Simulation summary

* monoclinic GeSi₃ (No. 8), uniaxially strained by +1% along [100]: GLLB-SC hole eff. mass (directional harmonic avg.) 0.200 m0
* CuPt-ordered InGaP₂, biaxially strained by +1% in the (0001) plane: HSE06@PBE computed min. direct gap 1.141 eV; vs experiment: unstrained Ga0.5In0.5P (CuPt-ordered, R3m): band gap 1.85 eV (298 K, ordered alloy, smallest gap observed)
* tetragonal PbCaHf₂O₆ (No. 123), at 3 GPa: PBE cell volume per atom 13.6 Å3/atom
* CSi3 (P3m1), +1% uniaxial strain along [0001]: PBE cell volume per atom 14.9 Å3/atom
* monoclinic Mg₃CdO₄ (No. 8): PBEsol cell volume per atom 12.2 Å3/atom
* FeAuB8 (C2/m): revPBE (remark: doubtful) mean density of states in a window of roughly ±0.2 eV centred on EF 0.304 states/eV per atom
* CaCuVF6 (P-31c): PBE+U cell volume per atom 14.0 Å3/atom
* hexagonal lanthanum oxysulphide, biaxially strained by +1.2% in the (112̄0) plane: PET-OMat-S (machine-learned potential) cell volume per atom 20.2 Å3/atom; vs experiment: unstrained La2O2S (P-3m1): volume 19.70 Å³/atom (diffraction)